We ran HSE06, with the vacuum from r2SCAN+rVV10 on the (0001) surface plane of sodium hexachlorostannate (Na<sub>2</sub>SnCl<sub>6</sub>) (R-3, rhombohedral) (against: GaAs) and found that its ionisation energy calculated with HSE06 is 8.93 eV and its electron affinity χ calculated with HSE06 is 4.45 eV. We ran HSE06, with the vacuum from r2SCAN+rVV10 on the (110) surface plane of cubic zinc sulfide and found that its ionisation energy calculated with HSE06 is 6.75 eV and its electron affinity χ calculated with HSE06 is 3.32 eV. As measured, it has an ionisation energy of 7.5 eV ((110) face, photoemission) and an electron affinity of 3.8 eV ((110) face, photoemission ionisation energy minus band gap). We ran HSE06, with the vacuum from r2SCAN+rVV10 on the (100) surface plane of TaTeF<sub>2</sub> (Immm, orthorhombic) and found that its ionisation energy calculated with HSE06 is 5.77 eV and its hybrid-functional (HSE06) electron affinity at the most stable facet is 4.36 eV. We ran HSE06, with the vacuum from r2SCAN+rVV10 on the (10-10) surface plane of NaSrAs (P-62m, hexagonal) and found that its ionisation energy calculated with HSE06 is 2.93 eV and its electron affinity χ calculated with HSE06 is 1.33 eV. We ran HSE06, with the vacuum from r2SCAN+rVV10 on the (100) surface plane of ZnSbO<sub>2</sub>Cl (P4mm, tetragonal) and found that its ionisation energy calculated with HSE06 is 7.25 eV and its electron affinity χ calculated with HSE06 is 4.20 eV. When the (100) surface of Zn2TeSe (P-4m2) is calculated with HSE06, with the vacuum from r2SCAN+rVV10, the ionisation energy calculated with HSE06 is 5.78 eV and the hybrid-functional (HSE06) electron affinity at the most stable facet is 3.75 eV. When the (110) surface plane of MgHgGeS<sub>4</sub> (I-4, tetragonal) is calculated with HSE06, with the vacuum from r2SCAN+rVV10, the ionisation energy calculated with HSE06 is 7.11 eV and the hybrid-functional (HSE06) electron affinity at the most stable facet is 4.44 eV. When the (010) surface plane of M-type lutetium tantalate (C2/c, monoclinic) (against: SiC) is calculated with HSE06, with the vacuum from r2SCAN, the ionisation energy calculated with HSE06 is 8.79 eV and the electron affinity χ calculated with HSE06 is 3.05 eV. When the (001) surface of CuScS2 (P2/m) is calculated with HSE06, with the vacuum from r2SCAN+rVV10, the ionisation energy calculated with HSE06 is 5.52 eV and the hybrid-functional (HSE06) electron affinity at the most stable facet is 3.90 eV. When the (11-1) surface of Li5ReO6 (C2/m) is calculated with HSE06, with the vacuum from r2SCAN+rVV10, the ionisation energy calculated with HSE06 is 7.30 eV and the hybrid-functional (HSE06) electron affinity at the most stable facet is 3.68 eV. We ran HSE06, with the vacuum from r2SCAN+rVV10 on the (10-11) surface plane of 4H-germanium and found that its ionisation energy calculated with HSE06 is 4.58 eV and its electron affinity χ calculated with HSE06 is 3.97 eV. Experiment gives Ge (cubic, Fd-3m) an electron affinity of 4 eV. Experiment gives Ge (phase not stated) an ionisation energy of 4.8 eV (photothreshold). When the (110) surface plane of Cr<sub>2</sub>UO<sub>9</sub> (P-1, triclinic) is calculated with HSE06, with the vacuum from r2SCAN+rVV10, the ionisation energy calculated with HSE06 is 9.41 eV and the hybrid-functional (HSE06) electron affinity at the most stable facet is 5.94 eV.